Calculated properties

Compound & Symmetry & Case & observed & Theory & Remark & Result \\
\hline
N1 W1 & P6_3/mmc & - & N1 W1 (P-6m2): bulk modulus 342 GPa (powder, hydrostatic volume compression) & DFT-PBEsol & - & bulk modulus 410 GPa \\
N2 Sc1 Y1 & P4/mmm & - & - & DFT-PBEsol & - & lowest optical-branch frequency at the BZ center (negative for an imaginary mode) -146.8 1/cm \\
Ti2CSn MAX phase & P63/mmc & - & - & DFT-PBE & - & volume per atom 15.1 Å3/atom \\
L10 FePt & P4/mmm & (001) in-plane biaxial strain of -0.5% & FePt (P4/mmm): ordered moment 2.8 μB (for Fe, by neutron diffraction, on a bulk sample) & DFT (LDA) & - & electron spin polarization in an energy window around E_F -10.41 %; largest atomic spin magnetic moment 2.644 μB; total energy per atom referenced to zero strain 0.830 meV per atom; mean biaxial stress (tension positive) -1.997 GPa \\
O8 Si1 Zr3 & Amm2 & - & - & DFT-r2SCAN & - & volume per atom 10.9 Å3/atom \\
Ag1 Au2 Pd1 & F-43m & - & - & DFT-PBE & doubtful: the cell is unstable against strain in DFT & second-order elastic constant C11 114.8 GPa; second-order elastic constant C12 138.6 GPa; second-order elastic constant C44 73.86 GPa \\
Hf1 Rh3 & Pm-3m & (001) in-plane biaxial strain of -2.4% & unstrained Hf1 Rh3 (Pm-3m): volume 14.96 Å³/atom (diffraction) & SevenNet-l3i5 (machine-learned potential) & - & volume per atom 15.2 Å3/atom \\
tetragonal PbTiO3 & P4mm & -0.75% biaxial strain in the (100) plane & unstrained PbTiO3 (P4mm): volume 12.63 Å³/atom (diffraction) & DFT-PBEsol & - & volume per atom 12.5 Å3/atom \\